formula & symmetry & experiment & method & volume [Å³ per atom] \\
\hline
Ir2CuSn4 & R-3m & - & r2SCAN & 20 \\
SrPt2Zn2 & I4/mmm & - & r2SCAN & 19 \\
(ClF)(Cl2)2 & Cm & - & r²SCAN+rVV10 & 26 \\
C16H14Br2N2O2 & P2_1/c & - & r²SCAN+rVV10 & 10 \\
K3P11 & Pbcn & volume 26.83 Å³/atom (diffraction) & r²SCAN+rVV10 & 27 \\
Sc2Ge3 & Immm & - & r2SCAN & 19 \\
CoRh9Pt2 & P4/mmm & - & r2SCAN & 14 \\
K3Cr(PO4)2 & C2/m & - & r²SCAN+U & 13 \\
ScBi & P6_3/mmc & - & r²SCAN+rVV10 & 27 \\
SrPuO2(SeO3)2 & P-1 & - & r2SCAN & 17 \\
Co2TaTe3 & P2_1/m & - & r²SCAN+rVV10 & 23 \\
La4BiNS2 & Cmcm & - & r²SCAN+rVV10 & 27 \\
Rb2CdGeCl6 & Fm-3m & - & r²SCAN+rVV10 & 28 \\
V12MoSn3 & Pmmm & - & r2SCAN & 15 \\
Na3TiIr3S8 & R-3m & - & r2SCAN & 19 \\
Sc2Pd2Au & P4/mbm & - & r2SCAN & 18 \\
C24H36N10Ni & P-1 & - & r²SCAN+rVV10 & 8 \\
Sr2ScUO6 & P2_1/c & - & r²SCAN+U & 14 \\
In8GaBi2 & C2/m & - & r2SCAN & 28 \\
FrY5S8 & C2/m & - & r²SCAN+rVV10 & 27 \\
Cs2LiAgCl4 & P4mm & - & r²SCAN+rVV10 & 29 \\
RaMnPoO6 & P312 & - & r2SCAN & 16 \\
bcc Bi & - & Bi (R-3m): volume 35.38 Å³/atom (diffraction) & r²SCAN+rVV10 & 31 \\
Sc2Mg3Ag & Pmm2 & - & r2SCAN & 22 \\